DFT results

Mg3NiIn3Ge2 (P31m), neutral In vacancy, 27-atom cell, from the pure elements by GAM (remark: doubtful: it includes the strain energy of another functional's geometry) => formation energy 0.9 eV
Hf2TiN2 (C2/m, #12) by r²SCAN => density of states within about 0.4 eV of the Fermi level 0.406 states/eV per atom, shear modulus (Hill average) 132.7 GPa, Young's modulus (Hill average) 330.9 GPa, Poisson's ratio (Hill average) 0.247, longitudinal speed of sound in a polycrystal 5.982 km/s, transverse speed of sound in a polycrystal 3.467 km/s
Cu2HfP2 (P-3m1, #164) by r²SCAN => lattice constant a 3.782 Å, lattice constant c 6.134 Å, density 8.033 g/cm³, mean distance to the nearest neighbour 2.371 Å, shortest distance between two atoms 2.299 Å [observed: a = 3.799, c = 6.16 Å (powder)]
BaGa (I4/mmm, #139), (100) surface plane, 7.3 Å thick layer by HSE06 => density of states within about 0.2 eV of the Fermi level 0.827 states/eV per atom
ordered NbMoS1.5Se2.5 (P3m1, #156), substitutional Cr on the Nb site (CrNb) (site 2 of 2), 1 out of 6 by rVV10 => substitution energy 1.2 eV
K3BiAs6Se12 (P-3, #147), neutral antisite Se on the As sublattice (SeAs), relative to the pure elements, supercell of 44 atoms by GGA-PBEsol => formation energy 1.2 eV
PbSn2ZnSe2S2 (P1) by r²SCAN (remark: doubtful: it includes the strain energy of another functional's geometry) => energy of mixing from PbSn2ZnS4 and PbSn2ZnSe4 in the Cm structure 6.481 meV/atom
V3W3Mo (P-1), (001) surface, 12.1 Å film by GGA-PBEsol => surface energy 3.8 J/m²
scheelite-type SrMoO4, substitutional Re on the Sr site (ReSr), 1 out of 4 by r²SCAN => substitution energy 9.7 eV
ordered In0.375Al0.625P0.125As0.875 (Cm, #8), substitutional Si on the Al site (SiAl) (site 2 of 5), 1 out of 15 by GGA-PBEsol (remark: doubtful) => substitution energy 1.6 eV
BaTi2Nb2O6 (P4/mmm, #123) by r²SCAN => lattice constant a 4.106 Å, lattice constant c 8.194 Å
CaBi2ZrO6 (R3, #146), neutral antisite Zr on the Bi sublattice (ZrBi) (site 2 of 2), relative to the pure elements, supercell of 30 atoms by LDA (remark: doubtful: it includes the strain energy of another functional's geometry) => formation energy -4.5 eV